At the optB88-vdW level, Lu2GaInO6 (C2/m) (remark: doubtful: it includes the strain energy of another functional's geometry) shows a ΔH_mix relative to GaLuO3 (Cmcm) and InLuO3 (Cmcm) of 10.87 meV/atom.

At the GGA-PBEsol level, a (110)-oriented surface of Zn5CuAg4 (P4/mmm) (6.3 Å film) shows a work function of 4.6 eV.

According to GGA-PBEsol, a (100)-oriented surface of Zr2N2O (I4/mmm) (6.0 Å film) has an EA of 2.4 eV.

According to HSE06 hybrid DFT, a (100)-oriented surface of ordered InP0.5As0.5 (Pmn2_1) (10.6 Å film) has an EA of 3.9 eV.

According to HSE12s, Bi2Se2Te (Immm) has a theoretical band gap of 0.8 eV. Experiment gives Bi2Se2Te (alloy, R-3m) a band gap of 0.25 eV (ARPES at 10-80 K).

At the DFT-LDA level, neutral V_Se in Y6Ge3Se2Te (C2/m) (36-atom cell, from the pure elements) (remark: doubtful: it includes the strain energy of another functional's geometry) shows a formation enthalpy of 4.8 eV.

At the DFT-LDA level, a (100)-oriented surface of FeCd4OSe4 (I-4) (4.5 Å film) shows a magnetization M of 0.4 μB per atom.

According to r²SCAN+D3(BJ)-ATM+SOC, a (100)-oriented surface of SrB2C2 (P4/mbm) (10.8 Å film) has a theoretical band gap of 0.4 eV.

According to GGA-PBEsol, MnSn2Te4 (C2/m) has an isotropic aggregate VP of 2.806 km s⁻¹, a transverse elastic wave velocity in the polycrystal of 1.294 km s⁻¹ and a Debye characteristic temperature from elastic data of 141.4 K.

At the OFR2 level, the (110) surface of AuBiO2 (P21/m) (9.2 Å film) shows an ionization energy of 5.6 eV.

According to r2SCAN meta-GGA, B_Ni in Ni2SiO4 (Fd-3m) (1 in 8) has a total spin moment per cell of 13 μB and a max. atomic spin moment ms of 1.687 μB.

According to r2SCAN meta-GGA, neutral V_Ir (10-fold site) in GaIr4Y4 (C2/m) (27-atom cell, from the pure elements) has a formation enthalpy of 1.6 eV.

At the rVV10 level, V2CS2 (R-3m) shows an electronic DOS in a window of about ±0.4 eV centered on the Fermi energy of 0.408 states/eV per atom.

According to r²SCAN+D3(BJ), a sheet of tetragonal BiOBr (P4/nmm) (2 layers) has an EA of 4.8 eV.

At the GGA-PBEsol level, Nb2Ti2C3 (C2/m) shows a B0 of 225 GPa.

At the HISS level, In6ReSe7 (P1) (far pair) (remark: doubtful: it includes the strain energy of another functional's geometry) shows an E_int of the pair (< 0 for attraction) of -0.054 eV.